When Li$_2$PtBr$_6$ (P-31m) is calculated with HSE06+D3, the atomic volume is 24 Å^3/atom.
When YbZnPb (P6$_3$mc) is calculated with r2SCAN meta-GGA, the atomic volume is 24 Å^3/atom.
We ran r2SCAN meta-GGA on Sr$_2$N (R-3m) and found that its atomic volume is 30 Å^3/atom.
When KNb$_2$O$_5$ (P2$_1$/m) is calculated with r2SCAN meta-GGA, the atomic volume is 16 Å^3/atom.
When K$_2$LaIO$_6$ (P6$_3$/mmc) is calculated with r2SCAN meta-GGA, the atomic volume is 15 Å^3/atom.
When CuAuO$_2$ (C2/m) is calculated with DFT (PBE), the atomic volume is 14 Å^3/atom.
When tetragonal Ba2TiReO6 (P4/mmm, tetragonal) is calculated with r2SCAN+U, the atomic volume is 13 Å^3/atom.
When Na$_4$LiAu$_3$O$_4$ (Fmm2) is calculated with r2SCAN meta-GGA, the atomic volume is 16 Å^3/atom.
When CdI2-type HfSe$_2$ is calculated with r2SCAN meta-GGA, the atomic volume is 27 Å^3/atom.
We ran r2SCAN meta-GGA on Mn$_6$PtAu$_2$ (I4/mmm) and found that its atomic volume is 15 Å^3/atom.
When PbAl$_2$O$_4$ (Cm) is calculated with DFT (PBE), the atomic volume is 14 Å^3/atom. Experiment gives PbAl2O4 (P1) a volume of 14.14 Å³/atom (diffraction).
When BaBiTaO$_6$ (P-6c2) is calculated with r2SCAN meta-GGA, the atomic volume is 17 Å^3/atom.
When KCl$_9$ (Cmmm) is calculated with r2SCAN meta-GGA, the atomic volume is 37 Å^3/atom.
We ran r2SCAN meta-GGA on ThAgSi (P6$_3$/mmc) and found that its atomic volume is 22 Å^3/atom.
We ran r2SCAN meta-GGA on GdVC$_2$ (P6$_3$/mmc) and found that its atomic volume is 12 Å^3/atom.
When KLiSi2O5 (P21) is calculated with r2SCAN meta-GGA, the atomic volume is 13 Å^3/atom. Experiment gives it a volume of 12.99 Å³/atom (150 K, diffraction).
We ran r2SCAN meta-GGA on AgMn$_3$CrSe$_5$ (R3m) and found that its atomic volume is 21 Å^3/atom.
When Cs$_2$CaSnBr$_6$ (P2$_1$/c) is calculated with HSEsol, the atomic volume is 37 Å^3/atom.
When 1T'''-MoS2 (P31m) is calculated with r2SCAN+D4, the atomic volume is 18 Å^3/atom. When MoS2 (R3m) is measured, the volume is 17.68 Å³/atom (diffraction).
We ran HSE06+D3 on CsTlO$_2$ (R-3m) and found that its atomic volume is 17 Å^3/atom.
We ran r2SCAN meta-GGA on DyCoO$_3$ (Pnma) and found that its atomic volume is 10 Å^3/atom. When it is measured, the volume is 10.35 Å³/atom (diffraction).
We ran optB88-vdW on Pt2HfTe2 (R-3m) and found that its atomic volume is 24 Å^3/atom.
We ran r2SCAN meta-GGA on tetragonal Ti2ZnB2 (P4/mbm, tetragonal) and found that its atomic volume is 11 Å^3/atom.
When CsCu$_3$TiS$_4$ (C222) is calculated with r2SCAN+rVV10, the atomic volume is 20 Å^3/atom.